Crystal  Symmetry  Case  Functional  Remark  Result  lab value
monoclinic Pd3 Pt1 Si8 Ti4  Pm  [010]–[001] shear strain: +3.6%  DFT-LDA  -  N(E) within ~0.4 eV of EF 0.490 states/eV per atom  -
marcasite FeTe2  Pnnm  -3% uniaxial strain along [010], other dimensions held  GGA-PBE  doubtful: the gap is so narrow that the bands may be crossed or inverted  theoretical energy gap 0.08 eV  unstrained FeTe2 (Pnnm): band gap = 0.35 eV (electrical transport)